Calculated properties

PET-MAD-S 1.6+D3(BJ) (machine-learned potential) gives spinel Sn3N4 (Fd-3m) (at 12 GPa) an average volume per atom of 12 A^3/atom.
LDA gives orthorhombic MnCoNi2 (Pmmm, orthorhombic) (-0.8% biaxial strain in the (001) plane) (remark: not the ground state; doubtful) an average volume per atom of 10 A^3/atom.
PBE+D3(BJ) gives trigonal ordered W0.5Mo0.5SeTe (P3m1, trigonal) (at 1.5 GPa) an average electron effective mass of 0.43 m₀.
PBEsol predicts that orthorhombic Mn2Fe3Ni7 (Fmmm, orthorhombic) (+1% biaxial strain in the (001) plane) has an average volume per atom of 11 A^3/atom.
optB88-vdW predicts that monoclinic Cd6SSe5 (Cm, monoclinic) has an average volume per atom of 29 A^3/atom.
r²SCAN gives a sheet of Sc2SeTe2 an EA of 5.0 eV.
PBE gives tetragonal Pb2SnTiO6 (P4mm, tetragonal) (-4.5% biaxial strain in the (001) plane) an average volume per atom of 15 A^3/atom.
PBE predicts that La2MoFeSn2 (P-4m2) has a formation energy from the elements of -0.2 eV/atom.
PBE predicts that trigonal Hf3SnSe8 (P-3m1, trigonal) has a calculated minimum vertical band gap of 0.997 eV.
LDA predicts that Pb3Ga5 (C222) (on the lattice of Pb3Sn5) (remark: doubtful: a control may not isolate what it is meant to, or may not be quite as described) has a near-Fermi-level density of states (DOS, window half-width ≈ 0.2 eV) of 0.543 states/eV per atom.
PBEsol predicts that cubic perovskite BaFeO3 (no spin) has a relative energy vs. the run started from ferromagnetic order of 950.0 meV per Fe atom.
rev-vdW-DF2 gives Ga2InB3As6 (R3) (at 3 GPa) a ρ_calc of 5.676 g/cc, an average nearest-neighbour interatomic distance of 2.084 angstrom and an average distance from the As site to the atoms in its nearest-neighbour shell of 2.061 angstrom.
PET-OMAD-S (machine-learned potential) predicts that tetragonal Li3La (P4/mmm, tetragonal) (remark: doubtful: the cell is unstable against strain in DFT) has a compression modulus of 51 GPa.
PBE predicts that Cs2SnCdI6 (P4/m) has a cell parameter a of 8.525 angstrom, a cell parameter along the c axis of 6.353 angstrom, a ρ_calc of 4.526 g/cc, an average nearest-neighbour interatomic distance of 3.243 angstrom, a minimum first-shell distance around Sn of 3.165 angstrom and a maximum first-shell bond length around tin of 3.176 angstrom.
PBE+D3(BJ) predicts that simple cubic Bi has an average volume per atom of 34 A^3/atom. Measurements on Bi (R-3m) find a volume of 35.07 Å³/atom (78 K, diffraction).
HSE06@PBE predicts that a sheet of ordered W0.5Mo0.5O3 (+0.8% biaxial strain in its plane) has a calculated minimum vertical band gap of 4.192 eV.
PBEsol gives InAlN2 (P3m1) (-0.5% uniaxial strain along [0001]) (remark: without LO-TO splitting) a highest-frequency Γ mode without LO–TO splitting of 711 cm-1.
LDA predicts that orthorhombic RbVMnO6 (Imma, orthorhombic) (+0.75% biaxial strain in the (100) plane) has a net magnetic moment μ of 0.1 μB/atom.
PBE gives hexagonal ordered Hg0.5Zn0.5S (P63mc, hexagonal) (at 1.5 GPa) an orientationally averaged effective hole mass (harmonic average) of 0.177 m₀.
r²SCAN predicts that monoclinic Si8C7Ge (Pm, monoclinic) (-2.4% uniaxial strain along [001]) has a cell parameter a of 5.563 angstrom, a b of 3.143 angstrom, a cell parameter along the c axis of 10.38 angstrom, a ρ_calc of 3.537 g/cc, an average nearest-neighbour interatomic distance of 1.890 angstrom and a minimum first-shell distance around Ge of 2.169 angstrom.
PBEsol gives hexagonal NbP (P-6m2, hexagonal) (-2.25% biaxial strain in the (10-10) plane) a lowest ω_opt(Γ) (< 0 if imaginary) of 370.7 cm-1.
PBEsol gives monoclinic ordered Hf0.25Zr0.25Ti0.5O2 (Cm, monoclinic) an average volume per atom of 13 A^3/atom.
PBE gives NbW2Si6 (Fmmm) (-1% uniaxial strain along [001]) a near-Fermi-level density of states (DOS, window half-width ≈ 0.2 eV) of 0.269 states/eV per atom.
PBE predicts that WC-type NbN (at 5 GPa) has a cell parameter a of 2.944 angstrom, a cell parameter along the c axis of 2.868 angstrom, a ρ_calc of 8.249 g/cc, an average nearest-neighbour interatomic distance of 2.224 angstrom, a minimum first-shell distance around N of 2.224 angstrom and a maximum first-shell bond length around nitrogen of 2.224 angstrom. Measurements on NbN (NaCl type, Fm-3m) at ambient pressure find a density of 8.4 g/cm³. Measurements on NbN (WC type, P-6m2) at ambient pressure find a = 2.95 Å (Nb-rich limit of homogeneity range).
r²SCAN gives cubic YCd3 (Fm-3m, cubic) (at 3 GPa) a lowest ω_opt(Γ) (< 0 if imaginary) of 106.6 cm-1.
PBE predicts that monoclinic SnSi5C6 (Cm, monoclinic) has an average electron effective mass of 0.30 m₀.
MS2 predicts that PbMgSSe (P-6m2) (remark: doubtful) has an average electron effective mass of 0.49 m₀.
PBE predicts that marcasite-type RuP2 has a ρ_calc of 6.139 g/cc, an average nearest-neighbour interatomic distance of 2.286 angstrom, a cell parameter a of 5.140 angstrom, a b of 5.920 angstrom, a cell parameter along the c axis of 2.899 angstrom and a mean distance d_avg of the 4 nearest atoms from the P site of 2.344 angstrom. Measurements on it find a density of 6.261 g/cm³ (x-ray) and a = 5.117, b = 5.891, c = 2.871 Å (diffraction, on the paper's own axes).
PBE predicts that monoclinic Zn2BiNbN4 (Pm, monoclinic) (-0.75% biaxial strain in the (010) plane) has a calculated minimum vertical band gap of 1.125 eV.
rigid-ion Morse (force field) gives alpha-Cr2O3 (at 10 GPa) an average volume per atom of 9 A^3/atom. Experimentally, Cr2O3 (R-3c) at ambient pressure has a volume of 9.66 Å³/atom (diffraction).
PBE gives orthorhombic Na2FeO4 (Cmcm, orthorhombic) (-0.8% biaxial strain in the (001) plane) (remark: without LO-TO splitting) a highest-frequency Γ mode without LO–TO splitting of 877 cm-1.
PET-OMat-S (machine-learned potential) gives Sc2InAlN4 (C2/m) a compression modulus of 193 GPa.